Computed values

Within r2SCAN+D4, chlorine on the oxygen site (Cl$_{\mathrm{O}}$) in CsAgO (I4/mmm, tetragonal) (substitution level 1/12) is found to have a calculated maximum bandgap in the neighbourhood of the Fermi energy of 1.764 eV and a calculated energy gap between occupied and unoccupied states of 0.000 eV.
Neutral antisite selenium on the tellurium sublattice (Se$_{\mathrm{Te}}$) (site 1 of 8) in Bi$_{3}$Sb$_{3}$SeTe$_{8}$ (P1, triclinic) (30 atoms/cell) was studied in HSE06 hybrid DFT (remark: doubtful: differences from other cells or methods may come from unequal k-meshes, smearings or other settings), where its calculated maximum bandgap in the neighbourhood of the Fermi energy equals 0.342 eV and its calculated energy gap between occupied and unoccupied states equals 0.342 eV.
Within HSE06 hybrid DFT, Sn$_{3}$S$_{2}$Se$_{4}$ (P3m1, trigonal) is found to have a calculated maximum bandgap in the neighbourhood of the Fermi energy of 1.276 eV and a calculated energy gap between occupied and unoccupied states of 1.276 eV.
corundum-type In$_{2}$O$_{3}$ (R$\bar{3}$c, rhombohedral) was studied in GGA-PBE, where its calculated maximum bandgap in the neighbourhood of the Fermi energy equals 1.171 eV and its calculated energy gap between occupied and unoccupied states equals 1.171 eV. When it is measured, the band gap is 3.0 eV (corundum type, approximate).
Within B3LYP, Cd$_{3}$Zn$_{2}$S$_{5}$ (Cm, monoclinic) is found to have a calculated maximum bandgap in the neighbourhood of the Fermi energy of 2.611 eV and a calculated energy gap between occupied and unoccupied states of 2.611 eV.
The neutral chlorine self-interstitial (Cl$_{\mathrm{i}}$) in CdCl$_{2}$ (R$\bar{3}$m, rhombohedral) (48 atoms/cell) was studied in HSE06 hybrid DFT (remark: doubtful), where its calculated maximum bandgap in the neighbourhood of the Fermi energy equals 2.010 eV. When undoped CdCl2 (R-3m) is measured, the band gap is 6.4 eV (single crystal, near-normal-incidence reflectance).
Within PBE0, arsenic on the sulfur site (As$_{\mathrm{S}}$) (site 3 of 3) in Lu$_{4}$S$_{5}$O (C2, monoclinic) (dopant: As, 20%) (remark: doubtful) is found to have a calculated maximum bandgap in the neighbourhood of the Fermi energy of 1.601 eV.
A neutral oxygen-site vacancy (V$_{\mathrm{O}}$) in cuprite Cu$_{2}$O (24 atoms/cell) was studied in PBE0, where its calculated maximum bandgap in the neighbourhood of the Fermi energy equals 2.891 eV and its calculated energy gap between occupied and unoccupied states equals 2.891 eV. In the lab, undoped Cu2O (cuprite, Pn-3m) shows a band gap of 2.0 eV.
Within DFT-LDA, periclase (MgO) is found to have a calculated maximum bandgap in the neighbourhood of the Fermi energy of 4.770 eV and a calculated energy gap between occupied and unoccupied states of 4.770 eV. In the lab, it shows a band gap of 7.5 eV (rocksalt, approximate value).
A neutral antimony-site vacancy (V$_{\mathrm{Sb}}$) in Cd$_{2}$Sb$_{2}$Te$_{5}$ (P$\bar{3}$m1, trigonal) (36 atoms/cell) was studied in PBEsol+D3(BJ), where its calculated maximum bandgap in the neighbourhood of the Fermi energy equals 0.277 eV and its calculated energy gap between occupied and unoccupied states equals 0.000 eV.
A neutral iodine-site vacancy (V$_{\mathrm{I}}$) (site 2 of 2) in Ge$_{3}$Br$_{2}$I$_{4}$ (P$\bar{3}$m1, trigonal) (36 atoms/cell) was studied in HSE06@PBE, where its calculated maximum bandgap in the neighbourhood of the Fermi energy equals 1.193 eV, its calculated energy gap between occupied and unoccupied states equals 0.533 eV, its net μ$_{spin}$ per cell equals 1 Bohr magnetons and its maximum atom-resolved spin moment equals 0.092 Bohr magnetons.
Palladium on the titanium site (Pd$_{\mathrm{Ti}}$) (6-fold site) in HfZrTi$_{2}$O$_{8}$ (Cm, monoclinic) (dopant: Pd, 25%) was studied in HSE06 hybrid DFT, where its calculated maximum bandgap in the neighbourhood of the Fermi energy equals 3.158 eV and its calculated energy gap between occupied and unoccupied states equals 3.158 eV.
Within GGA-PBE, tin on the aluminum site (Sn$_{\mathrm{Al}}$) in ZnAl$_{2}$O$_{4}$ (I4$_{1}$/amd, tetragonal) (substitution level 1/8) is found to have a calculated maximum bandgap in the neighbourhood of the Fermi energy of 2.681 eV and a calculated energy gap between occupied and unoccupied states of 0.000 eV.
Within GGA-PBE, GaAl$_{3}$N$_{4}$ (P$\bar{4}$3m, cubic) is found to have a calculated maximum bandgap in the neighbourhood of the Fermi energy of 3.474 eV and a calculated energy gap between occupied and unoccupied states of 3.474 eV. As measured, Al0.75Ga0.25N (alloy, wurtzite, P63mc) has a band gap of 5.25 eV (film, 300 K, deep-UV photoluminescence).
Within GGA-PBE, gold on the mercury site (Au$_{\mathrm{Hg}}$) in a sheet of HgSO$_{4}$ (substitution level 1/4) is found to have a calculated maximum bandgap in the neighbourhood of the Fermi energy of 1.373 eV and a calculated energy gap between occupied and unoccupied states of 0.515 eV.
A neutral selenium-site vacancy (V$_{\mathrm{Se}}$) (site 3 of 3) in In$_{3}$GaTeSe$_{3}$ (P3m1, trigonal) (32 atoms/cell) was studied in r2SCAN+D4, where its calculated maximum bandgap in the neighbourhood of the Fermi energy equals 0.410 eV and its calculated energy gap between occupied and unoccupied states equals 0.410 eV.